DFT results

crystal  symmetry  system  method  volume [Å³ per atom]  experimental value
Tb2Ni12Si7  P-6, no. 174  -  DFT-PBE  12.9  -
Ge5Sn3  P3m1, no. 156  uniaxial strain ∥ [0001]: -2.4%  DFT-PBE  27.9  -
SeS2  C2  -1% biaxial strain in the (010) plane  PBE+D3(BJ)  23.5  -
InAlSb2  P3m1, no. 156  biaxially strained by +1% in the (0001) plane  RPBE  34.9  -
CoNiSi4  P4/mmm, no. 123  under 1.5 GPa  GFN1-xTB (tight binding)  14.0  -
InAgO  F-43m, no. 216  -  DFT-PBE  17.3  -
In3P2As  Imm2, no. 44  -  DFT (r2SCAN)  26.6  -
InGa4Al3Sb8  R3m, no. 160  -  DFT (r2SCAN)  29.9  -
Sn2Si2CGe3  R3m, no. 160  -  GFN1-xTB (tight binding)  21.9  -
ScIn3O6  R3, no. 146  -  WC  12.7  -
GaBAsP  R3m  +0.75% uniaxial strain along [1-100]  DFT (LDA)  16.5  -
27R-SiC  R3m, no. 160  biaxially strained by +2% in the (0001) plane  GFN1-xTB (tight binding)  11.7  unstrained SiC (27-layer polytype, R3m): volume = 10.34 Å³/atom (diffraction)
BaTaPO2  P4/mmm, no. 123  -  DFT (r2SCAN)  17.2  -
α-Li2O  -  biaxially strained by +3.6% in the (001) plane  SevenNet-l3i5 (machine-learned potential)  8.9  unstrained Li2O (Fm-3m): volume = 8.18 Å³/atom (diffraction)
HfC  P63mc  -1.5% biaxial strain in the (0001) plane  DFT-PBE  15.7  -
D022-TiGa3  I4/mmm, no. 139  -  DFT-PBE  15.9  volume = 15.75 Å³/atom (diffraction)